DFT results

Compound; Space group; Case; expt.; Theory; Remark; Result
wurtzite AlN; P63mc; C on N's site next to interstitial H; -; PBE0; C_N–H_i(+4) may not be converged; E_b for C_N^{+3} + H_i^{+1} -> (C_N-H_i)^{+4} (> 0 is attractive) 0.26 eV
rock salt ScSb; -; (111) slab, outermost layer a half layer of Sb, subsurface Sc; -; r2SCAN+rVV10; -; surface energy γ 1.64 J/m2
PtO2N2; R-3m; self-trapped electron; -; r2SCAN+rVV10; -; "trapping energy 0.30 eV; energy level below the conduction band minimum 1.11 eV; structural distortion energy ΔE_dist 0.81 eV; migration barrier 0.24 eV"
brannerite-type MgV2O6; -; vacant vanadium site; -; r2SCAN with HSE06 band edges; -; "number of singly occupied orbitals in the -3 charge state 0.00; number of singly occupied orbitals in the -4 charge state 1"
K3Ag3As2; R-3m; K vacancy, site 3a at 0 0 0, in the growth that favours it most; -; r2SCAN+rVV10 with HSE06 band edges; -; "E_form at the VBM (q = 0) 1.44 eV; E_form at the VBM (q = -1) 1.52 eV"
FeNbTe3; P21/m; -; -; r2SCAN+rVV10; -; "layer exfoliation energy 21.1 meV/Å^2; layer exfoliation energy (ΔE_exf) 81 meV atom⁻¹; ionization potential of the 2D sheet 4.88 eV; electron affinity of an isolated layer 4.82 eV"
A-site-ordered BaLaMn2O6; -; (101) slab, outermost layer a half layer of BaO, subsurface MnO2; -; r2SCAN; -; "Δz of surface Ba (positive away from the slab center) -0.10 angstrom; Δz of surface O (positive away from the slab center) -0.33 angstrom"
hexagonal Al4SiC4; -; -; -; r2SCAN; -; "d_NN(Si–C) 1.86 angstrom; d_NN(Al–C) 1.91 angstrom"
beta-Ca3Al2N4; -; -; -; r2SCAN with HSE06 band edges; -; "p-type Fermi-level pinning energy relative to the valence band maximum 0.30 eV; n-type doping limit (E_CBM − E_F) 0.70 eV"
CsMnO4; Pnma; neutral vacant Cs site, Cs-rich; -; r2SCAN; -; "energy of formation with atoms fixed at their unrelaxed positions 6.92 eV; Δμ_tot 1 Bohr magnetons"
monoclinic Ca2Nb2O7; -; -; formation enthalpy -3346 kJ/mol (298.15 K); r2SCAN; -; enthalpy of formation -3.20 eV per atom
alpha-quartz SiO2; P3221; B on Si's site next to Mg on Si's site; -; HSE06; B_Si–Mg_Si(-3) may not be converged; E_b for B_Si^{-1} + Mg_Si^{-2} -> (B_Si-Mg_Si)^{-3} (> 0 is attractive) -1.86 eV
CuSiF6·4H2O; P21/c; (111) slab, outermost layer F, subsurface 2 H, from the bulk band edges; -; HSE06; -; ionization potential (IP) 8.87 eV
Li3RhH6; Pnma; (101) slab, outermost layer H (out of LiH), subsurface Li, Li (out of LiH) and 2 H, from the bulk band edges; -; r2SCAN; -; ionization potential (IP) 5.53 eV
TmFe2Si2; I4/mmm; (103) surface, ending in Fe over Si; -; r2SCAN; -; isotropic part of the surface stress tensor (positive for tension) 0.6 N/m
SiC; P63mc; Hf migration by the interstitial mechanism, 4H, charge 0; -; HSE06; The lowest form's or the saddle's largest moves, in the smaller cell and then in HSE06, add up to over 0.8 Å, so HSE06's value is less sure; migration energy barrier E_m parallel to the (0 0 1) plane 1.99 eV
CaAuIn; Pnma; (100) slab, outermost layer Ca, subsurface Ca and, on the other side, outermost layer In, subsurface Au; -; r2SCAN; -; "mean surface excess energy per unit area 0.92 J/m2; average of the principal surface stresses (mean of both faces, tension positive) 0.1 N/m"
MnTiVSe2S2; Cm; (010) slab, outermost layer MnTiVSe2S2, subsurface MnTiVSe2S2; -; r2SCAN; -; "Δz of surface Mn (positive away from the slab center) -0.29 angstrom; Δz of surface Ti (positive away from the slab center) -0.49 angstrom; Δz of surface V (positive away from the slab center) -0.55 angstrom"
MoSe2; P63/mmc; -; -; r2SCAN+rVV10; -; "layer exfoliation energy 22.8 meV/Å^2; layer exfoliation energy (ΔE_exf) 72 meV atom⁻¹; ionization potential of the 2D sheet 5.59 eV; electron affinity of an isolated layer 4.02 eV; single-layer thickness (outermost atoms, center to center) 3.31 angstrom"
1T-VS2; -; (10-12) slab, outermost layer S, subsurface V; -; r2SCAN+rVV10; -; surface energy γ 0.44 J/m2
cubic pyrochlore Y2Ge2O7; -; F substituting for O, site 48f at 0.42 0.12 0.12; -; HSE06; further charges may be stable; "ε(+1/-1) − E_v 5.04 eV; E_c − ε(+1/-1) 0.15 eV"
Y2S3; Pnma; N substituting for S, site 4c at 0.12 0.25 0.94, in the growth that favours it most; -; r2SCAN with HSE06 band edges; -; "E_form at the VBM (q = +1) 1.07 eV; E_form at the VBM (q = -1) 2.93 eV"
NbP; I41md; (101) surface, ending in P over Nb; -; r2SCAN; -; "mean surface excess energy per unit area 2.57 J/m2; average of the principal surface stresses (mean of both faces, tension positive) 1.5 N/m"
delta-NiIn; -; (100) slab, outermost layer a half layer of Ni, subsurface In; -; r2SCAN; -; isotropic part of the surface stress tensor (positive for tension) -0.3 N/m
YRhGe2; Immm; (103) slab, outermost layer YGe2, subsurface 2 Ge; -; r2SCAN; -; "Δz of surface Y (positive away from the slab center) -0.15 angstrom; Δz of surface Ge (positive away from the slab center) -0.05 angstrom"
UPtGe; Imm2; (101) surface, ending in U over U and 2 Pt; -; r2SCAN; -; work function 2.86 eV
ZnO; -; H-Li pair (H_i–Li_Zn); -; HSE06; Li_Zn probably holds its hole too weakly here; "E_b for E_F at midgap (> 0 is attractive) 1.15 eV; E_b for E_F at the CBM (> 0 is attractive) 1.15 eV"
RbMgCl3; P63/mmc; (10-10) slab, outermost layer 2 Cl, subsurface RbMg2Cl, from the bulk band edges; -; r2SCAN+rVV10; -; conduction band minimum below the vacuum level 1.45 eV
Sn2OF5; C2/m; (100) surface, ending in F over F and F, from the bulk band edges; -; HSE06; -; ionization potential (IP) 9.08 eV
β-Si3N4; -; interstitial B (B_i) diffusion, charge state -1; -; RPA+ on HSE06's orbitals; this method missed its lab check; migration energy along the [0 0 1] direction 0.97 eV
chalcopyrite TlCuS2; I-42d; (001) surface, ending in half a plane of TlCu over 2 S; -; r2SCAN; -; work function 4.03 eV
LiB13C2; Imma; (110) slab, outermost layer B, subsurface C, from the bulk band edges; -; r2SCAN; -; ionization potential (IP) 5.76 eV